Calculations on In2Al4P3Sb3 (space group P3m1) with PBEsol+D3(BJ) (remark: doubtful: it includes the strain energy of another functional's geometry) yield a formation energy per atom of -0.12 eV/atom. Calculations on CO2 (space group #62) (pressurized to 2 GPa) with HSE06+D3 yield a volume of 12.9 Å3/atom. Experimentally, CO2 (Pa-3) at ambient pressure has a volume of 14.82 Å³/atom (150 K, diffraction).